Simulation summary

| Formula | Symmetry | measured | Functional | Remark | Energy of formation [eV/atom] |
|---|---|---|---|---|---|
| γ-Ag2WO4 | Fd-3m | Ag2WO4 (phase not stated): formation enthalpy = -965.71 kJ/mol | revTPSS | - | -1.11 |
| AlBr3 | #14 | formation enthalpy = -511.3 kJ/mol (monoclinic, 298 K) | r2SCAN meta-GGA | - | -1.26 |
| B1 CrN | - | formation enthalpy = -123.1 kJ/mol (298 K) | PBE0 | - | -0.80 |
| tetragonal Pb2CsBr5 | - | - | DFT (PBEsol) | - | -1.15 |
| columbite Nb2NiO6 | - | - | HSE06 hybrid DFT | - | -2.50 |
| defect chalcopyrite Ga2ZnSe4 | #82 | - | AM05 | - | -0.63 |
| Au2Ti | #139 | - | HSE06 hybrid DFT | - | -0.46 |
| inverse Heusler CoFe2Si | #216 | - | OFR2 | - | -0.37 |
| karrooite (Ti2MgO5) | - | formation enthalpy = -2509 kJ/mol (298 K, NIST-JANAF thermochemical tables) | BLYP | - | -3.17 |
| SmNbO4 | C2/c | - | HSE06+D3 | - | -3.29 |
| alpha-Li3BO3 | - | - | revPBE | - | -2.15 |
| ZrB12 | #225 | - | vdW-DF2 | - | -0.19 |
| NbS2Cl2 | #12 | - | PBE0 | it relaxed far from the starting structure | -1.19 |
| inverse spinel NiFe2O4 | Imma | NiFe2O4 (alloy, Fd-3m): formation enthalpy = -1071 kJ/mol (298.15 K, assessed experimental thermochemistry) | r2SCAN meta-GGA | - | -1.57 |
| Cs2AgF4 | Cmce | - | r2SCAN+D4 | - | -2.33 |
| beta-Ga2O3 | #12 | formation enthalpy = -1090 kJ/mol | DFT-LDA | - | -2.19 |
| α-MoNa2O4 | - | formation enthalpy = -1468.1 kJ/mol (298 K) | r2SCAN+D3 | - | -2.26 |
| CdI2-type CoBr2 | - | formation enthalpy = -221 kJ/mol (298 K) | MS2 | - | -0.57 |
| antifluorite Li2Se | - | formation enthalpy = -1.471 eV/atom (electrochemistry and calorimetry) | PET-OMATPES (a learned potential that was trained on r2SCAN), at its own relaxed structure and not DFT's | - | -1.45 |
| chalcostibite CuSbS2 | Pnma | formation enthalpy = -127 kJ/mol (at 298 K, by electromotive force measurements) | revPBE | - | -0.20 |
| TmAu2 | I4/mmm | - | DFT (PBEsol) | - | -0.91 |
| A15 PbNb3 | #223 | formation enthalpy = -41.6 kJ/mol, or -0.1078 eV/atom (high-temperature direct synthesis calorimetry) | HSE06 hybrid DFT | - | -0.01 |
| Sr2SnS3F2 | Pnma | - | HSE06 hybrid DFT | - | -2.30 |
| cubic Laves phase Al2Yb | - | - | revPBE+D3 | - | -0.44 |